DFT results

MACE-MPA-0 (a learned potential that was trained on PBE), at its own relaxed structure and not DFT's run on alpha-alane (AlH3) finished: volume = 8.9 Å³/atom [measured: AlH3 (Pnnm): volume = 9.52 Å³/atom (293 K, diffraction)]
AM05 run on Ni3Ti-type TiPd3 finished: volume = 14.4 Å³/atom [measured: TiPd3 (Pm-3m): volume = 13.94 Å³/atom (diffraction)]
r²SCAN+rVV10 run on K2EuSiSe5 (P21/c) finished: volume = 27.8 Å³/atom [measured: volume = 28.44 Å³/atom (171 K, diffraction)]
RPBE run on Cu3Au-type PdCu3 finished: volume = 13.3 Å³/atom [measured: volume = 12.56 Å³/atom (diffraction)]
HSEsol run on monoclinic Ga4SnSe7 (Pc) finished: volume = 26.1 Å³/atom [measured: volume = 26.25 Å³/atom (293 K, diffraction)]
HSEsol run on antifluorite Rb2S (Fm-3m) finished: volume = 37.5 Å³/atom [measured: volume = 37.31 Å³/atom (diffraction)]
AM05 run on B1 CrN finished: volume = 8.4 Å³/atom [measured: volume = 8.92 Å³/atom (diffraction)]
r²SCANh run on monoclinic Cu6Sn5 (C2/c) finished: volume = 17.6 Å³/atom [measured: volume = 17.78 Å³/atom (diffraction)]
r²SCANh run on chalcopyrite AgAlTe2 finished: volume = 30.6 Å³/atom [measured: volume = 29.31 Å³/atom (diffraction)]
r²SCAN0 run on orthorhombic CaNb2O6 (Pbcn) finished: volume = 12.4 Å³/atom [measured: volume = 12.41 Å³/atom (diffraction)]
revPBE run on orthorhombic Ag8SnSe6 (Pmn21) (remark: it relaxed far from the starting structure) finished: volume = 25.3 Å³/atom [measured: volume = 22.80 Å³/atom (diffraction)]
PBE+D3 run on monoclinic WCl4 (C2/m) finished: volume = 23.4 Å³/atom